DFT results

According to SevenNet-l3i5 (machine-learned potential), ordered Hf0.5Zr0.5Si2 (F222, #22) has a volume per atom of 16.4 Å³ per atom.
At the PBE level, TiTaNbC3 (P3m1, #156) shows an electronic DOS in a window of about ±0.4 eV centered on the Fermi energy of 0.313 states/eV per atom.
At the LDA level, the (11-20) surface of TiCrSe2 (P-3m1) (3.6 Å film) shows a calculated bandgap energy of 0.00 eV.
According to SCAN, tetragonal perovskite SrRuO3 (I4/mcm, #140) has a calculated bandgap energy of 0.00 eV. When SrRuO3 (Pnma) is measured, the band gap is 0 eV (a metal, no gap).
At the r²SCAN level, Hf substituting for Ta (next to 2 As and 4 P) in Ta2AsP (Imm2) (10% Hf) shows an electronic DOS in a window of about ±0.4 eV centered on the Fermi energy of 0.234 states/eV per atom.
At the PBE level, the (001) face of LaNbO4 (I41/a, #88) (11.7 Å thick film) shows an ionization potential (IP) of 6.91 eV.
At the PBEsol level, LiAlC (F-43m, #216) shows a ρ of 2.607 g/cc and an average distance between Al and its 4 nearest neighbours of 2.118 Å.
At the rev-vdW-DF2 level, MoPtTe4 (P-6m2) shows an electronic DOS in a window of about ±0.4 eV centered on the Fermi energy of 0.470 states/eV per atom.
At the LDA level, the (11-20) surface of CdZnO2 (P3m1) (5.1 Å film) shows an electron affinity of 5.09 eV.
At the r2SCAN+D3(BJ)-ATM level, the (10-10) face of Mg2SnZn3S3Se3 (P31m, #157) (12.1 Å thick film) (remark: doubtful: it includes the strain energy of another functional's geometry) shows a surface energy σ of 0.40 J m-2.
According to HSE06+D3(BJ), the (100) face of ordered Zr0.5Ti0.5O2 (Pmn21, #31) (7.8 Å thick film) has a calculated minimum direct energy gap of 5.523 eV. In the lab, bulk Zr0.5Ti0.5O2 (alloy, Pbcn) shows a band gap of 3.65 eV (diffuse reflectance at room temperature).
According to revPBE, the (010) face of Li2AgCl3 (Immm, #71) (13.1 Å thick film) (remark: doubtful: it includes the strain energy of another functional's geometry) has a surface energy σ of -0.03 J m-2.
At the PBE level, the (10-11) face of TiO2 (P3121, #152) (3.9 Å thick film) shows an ionization potential (IP) of 7.42 eV. In the lab, TiO2 (anatase, I41/amd) shows an ionisation energy of 7.3 eV (valence band maximum relative to vacuum).
According to PBEsol, the (100) surface of orthorhombic PtSi (Pnma) (8.4 Å film) has a mean nearest-neighbour distance of 2.386 Å, a separation of the film's two opposite outermost atomic planes of 7.306 Å and a shortest interatomic distance d_min of 2.350 Å.
According to PBEsol, As-site P (4-fold site) in FeNiAs4 (R-3m, #166) (1 out of 16) has a lattice constant a of 4.082 Å, a cell parameter along the c axis of 19.28 Å, an average bond length at the dopant site (4 nearest neighbors) of 2.391 Å and a relative variation of the volume per atom of -0.989 %.
At the LDA level, the (001) face of anhydrite (CaSO4) (3.5 Å thick film) shows a calculated minimum direct energy gap of 5.381 eV.